r²SCAN+rVV10 run on AgAuTe2 (I-42d) finished: V/N = 23.8 Å^3/atom
PBE run on Ag2Se (F-43m) finished: V/N = 103.8 Å^3/atom; vs observed: Ag2Se (P212121): volume 19.86 Å³/atom (290 K, diffraction)
HSEsol run on KAgTe2 (P4/mbm) finished: V/N = 33.0 Å^3/atom
r²SCAN+U run on Li6FeCl8 (Fm-3m) finished: V/N = 18.0 Å^3/atom